Ca2Co2CuO5 [Amm2, #38]; r²SCAN; magnetic moment: 0.48 μB per atom
Fe4Pt [I4/m, #87]; HISS; magnetic moment: 2.45 μB per atom
FeMn2Sn [F-43m, #216]; GGA-PBEsol (remark: doubtful); magnetic moment: 0.50 μB per atom; vs experimental value: FeMn2Sn (alloy, P63/mmc): saturation moment per atom 1.045 μB (5 K, neutron powder diffraction)
Heusler MnPd2Sn(110) surface, 4.5 Å thin film; r²SCAN; magnetic moment: 1.19 μB per atom